{"compound": "wurtz-stannite Cu2CdSiS4", "system": "uniaxial strain ∥ [010]: -1.5%", "experiment": "Cu2CdSiS4 (Pmn21): a = 7.6, b = 6.48, c = 6.25 Å (diffraction, on the paper's own axes); unstrained Cu2CdSiS4 (wurtz-stannite, Pmn21): density 4.258 g/cm³ (300 K, X-ray)", "method": "r²SCAN", "a-axis lattice constant [Å]": 7.661, "length of lattice vector b [Å]": 6.343, "lattice parameter c [Å]": 6.255, "mass density [g/cm³]": 4.325, "average nearest-neighbor distance [Å]": 2.227, "shortest center-to-vertex distance in the Cu coordination polyhedron [Å]": 2.288}
{"compound": "B5P3BiSb", "space_group": "R3m", "method": "AM05", "near-Fermi-level density of states (DOS, window half-width ≈ 0.2 eV) [states/eV per atom]": 0.079}
{"compound": "TaRh5", "space_group": "P-62m, No. 189", "method": "r²SCAN", "mass density [g/cm³]": 13.50, "average nearest-neighbor distance [Å]": 2.690, "a-axis lattice constant [Å]": 4.761, "lattice parameter c [Å]": 4.359, "average nearest-neighbor distance at the 12-coordinate Rh site [Å]": 2.720}
{"compound": "Hf3Ni2Ga", "space_group": "P4/mmm, No. 123", "method": "GGA-PBEsol", "near-Fermi-level density of states (DOS, window half-width ≈ 0.2 eV) [states/eV per atom]": 0.747, "Voigt–Reuss–Hill shear modulus [GPa]": 48.13, "Hill Young's modulus E_H [GPa]": 130.0, "elastic modulus C11 [GPa]": 204.4, "elastic modulus C12 [GPa]": 120.5, "elastic modulus C13 [GPa]": 112.6}
{"compound": "Al4Si4As3P", "space_group": "Cm", "method": "r²SCAN", "mean nearest-neighbour (NN) distance of phosphorus for a coordination number of 4 [Å]": 2.367, "mean nearest-neighbour (NN) distance of arsenic for a coordination number of 4 [Å]": 2.433}
{"compound": "Ga3GeCN3", "space_group": "Pm, No. 6", "method": "GGA-PBEsol", "low-frequency dielectric constant": 10.9}
{"compound": "AlBAsSb", "space_group": "Pmm2, No. 25", "method": "r²SCAN", "volume per atom [Å³/atom]": 20.8}
{"compound": "BiSbV2O8", "space_group": "P2, No. 3", "system": "+4.5% equibiaxial strain in (100), other strain components zero", "method": "HSE", "calculated direct gap E_g,dir [eV]": 3.680}
{"compound": "ScGa3Al2", "space_group": "P-3m1", "method": "r²SCAN", "mass density [g/cm³]": 4.973, "average nearest-neighbor distance [Å]": 2.702, "a-axis lattice constant [Å]": 4.471, "lattice parameter c [Å]": 5.941, "average nearest-neighbor distance at the 14-coordinate Sc site [Å]": 3.027}
{"compound": "In5N2As3", "space_group": "R3m, No. 160", "system": "under 3 GPa pressure", "method": "AM05", "near-Fermi-level density of states (DOS, window half-width ≈ 0.2 eV) [states/eV per atom]": 0.100}
{"compound": "L21 FeCo2Ga", "system": "+2.4% equibiaxial strain in (001), other strain components zero", "method": "PET-OMat-S (machine-learned potential)", "remark": "without LO-TO splitting", "ω_max(Γ) [cm^-1]": 228}
{"compound": "VPd2Pt", "space_group": "P4/mmm, No. 123", "method": "GGA-PBEsol", "lowest ω_opt(Γ) (< 0 if imaginary) [cm^-1]": 124.3}
{"compound": "MoPt3", "space_group": "I4/mmm", "method": "GGA-PBEsol", "near-Fermi-level density of states (DOS, window half-width ≈ 0.2 eV) [states/eV per atom]": 0.771, "average band velocity magnitude at E_F [10⁵ m/s]": 4.288}
{"compound": "Co2Zn2Si", "space_group": "P-3m1, No. 164", "system": "using the Co2Al2Si cell parameters", "method": "MS2", "calculated bandgap [eV]": 0.00}
{"compound": "NbRu2Mn", "space_group": "Fm-3m, No. 225", "method": "GGA-PBEsol", "volume per atom [Å³/atom]": 14.3}
{"compound": "SnSe", "space_group": "Fmm2, No. 42", "system": "under 4 GPa pressure", "method": "LDA", "remark": "without LO-TO splitting", "ω_max(Γ) [cm^-1]": 164}
{"compound": "Mg2CdSe3", "space_group": "Cc, No. 9", "method": "r²SCAN", "low-frequency dielectric constant": 7.6}
{"compound": "BaSe2S", "space_group": "P-42_1m, No. 113", "system": "uniaxial strain ∥ [100]: -2%", "method": "GGA-PBEsol", "volume per atom [Å³/atom]": 26.2}
{"compound": "VHg2", "space_group": "I4/mmm, No. 139", "method": "GGA-PBEsol", "calculated bandgap [eV]": 0.00}
{"compound": "Ti4N2PSe", "space_group": "P-6m2, No. 187", "method": "MACE-MPA-0 (machine-learned potential)", "remark": "without LO-TO splitting", "ω_max(Γ) [cm^-1]": 454}
{"compound": "RbCrSe2", "space_group": "I-4m2, No. 119", "method": "WC", "calculated bandgap [eV]": 0.00}
{"compound": "Nb5Ni", "space_group": "Cmmm, No. 65", "system": "under 10 GPa pressure", "experiment": "Nb5Ni (Fd-3m) at ambient pressure: volume 16.44 Å³/atom (diffraction)", "method": "PET-MAD-S 1.6 (machine-learned potential)", "volume per atom [Å³/atom]": 15.8}
{"compound": "AuC2N3", "space_group": "Cmcm", "system": "+2.4% biaxial strain in the (001) plane, other dimensions held", "method": "rVV10", "calculated direct gap E_g,dir [eV]": 2.394}
{"compound": "Li3H3As2", "space_group": "Pm, No. 6", "method": "r²SCAN", "remark": "doubtful", "electron band mass [m0]": 0.56}
{"compound": "WZrGe2", "space_group": "P-6m2", "method": "LDA", "enthalpy of formation [eV per atom]": -0.20}
{"compound": "Se", "space_group": "Cmcm", "method": "LDA", "lowest ω_opt(Γ) (< 0 if imaginary) [cm^-1]": 29.76}
{"compound": "Ge3S5Se", "space_group": "Cm, No. 8", "method": "TASK", "remark": "doubtful", "directional harmonic mean hole mass ⟨1/m_h*⟩⁻¹ [m0]": 0.516}
{"compound": "POFCl2", "space_group": "P2_1/c, No. 14", "system": "under 6 GPa pressure", "method": "rVV10", "volume per atom [Å³/atom]": 16.5}
{"compound": "Ta2Ti2GeSi", "space_group": "P4mm, No. 99", "system": "+2.25% shear deformation between [110] and [001]", "method": "r2SCAN+SOC", "near-Fermi-level density of states (DOS, window half-width ≈ 0.2 eV) [states/eV per atom]": 0.506, "strain energy [meV per atom]": 2.066, "shear stress [GPa]": 1.825}
{"compound": "Cu7Si", "space_group": "Fm-3m, No. 225", "system": "uniaxial strain ∥ [110]: -0.5%", "method": "HSE", "calculated bandgap [eV]": 0.00}
{"compound": "NiCu2", "space_group": "I4/mmm", "system": "-2.4% uniaxial strain along [110]", "method": "optPBE-vdW", "near-Fermi-level density of states (DOS, window half-width ≈ 0.2 eV) [states/eV per atom]": 0.677, "average band velocity magnitude at E_F [10⁵ m/s]": 4.453, "strain energy [meV per atom]": 1.678, "uniaxial stress (tension positive) [GPa]": -1.801}
{"compound": "L12 MnPt3", "space_group": "Pm-3m, No. 221", "system": "+2% biaxial strain parallel to (111)", "experiment": "unstrained MnPt3 (Pm-3m): volume 14.83 Å³/atom (diffraction)", "method": "MACE-MPA-0 (machine-learned potential)", "volume per atom [Å³/atom]": 15.5}